Calculated properties

We ran HSE06 hybrid DFT on CsRbH2S2 in No. 6 (remark: doubtful) and found that its orientationally averaged effective hole mass (harmonic average) is 1.187 m_e.
When ZrTi2N3 in No. 123 is calculated with GGA-PBEsol, the bulk modulus K is 277 GPa.
When Nb2CrCu in No. 225 is calculated with HSE06 hybrid DFT, the density of states within about 0.2 eV of the Fermi energy is 0.568 states/eV per atom.
When Pb2MnO2Cl2 in No. 139 is calculated with PBEsol+SOC, the net spin moment is 0.68 μB per atom.
When Mg2Ag6B in No. 225 is calculated with PET-MAD-S 1.6 (machine-learned potential), the G_VRH is 9.95 GPa, the aggregate Young's modulus Y (VRH) is 28.73 GPa, the C11 is 103.1 GPa, the C12 is 76.59 GPa, the C44 is 8.19 GPa and the Hill-averaged Poisson ratio is 0.444.
We ran PET-OMAD-S (machine-learned potential) on WP in No. 194 (initial structure: wurtzite) and found that its volume is 17.4 Å3/atom. In the lab, WP (Pnma) shows a volume of 14.39 Å³/atom (diffraction).
When TiVCo2Bi2 in No. 115 is calculated with PET-OMat-S (machine-learned potential), the C44 is 37.87 GPa, the Hill-averaged Poisson ratio is 0.321, the speed of sound (longitudinal, polycrystalline) is 4.386 km/s, the aggregate shear-wave velocity VS is 2.251 km/s and the Debye temperature derived from elastic moduli is 286.2 K.
We ran PBEsol on HSE06 bands + spin-orbit coupling on CdZnSe2 in P-4m2 (remark: doubtful) and found that its direction-averaged μe at 300 K is 719.4 cm2/V·s, its μe in the basal plane at 300 K is 722.9 cm2/V·s, its μn (∥ c, T = 300 K) is 712.4 cm2/V·s, its electron mobility at 300 K averaged over directions in the strained plane is 722.9 cm2/V·s, its electron mobility perpendicular to the strained plane at 300 K is 712.4 cm2/V·s and its isotropically averaged hole mobility (T = 300 K) is 63.40 cm2/V·s.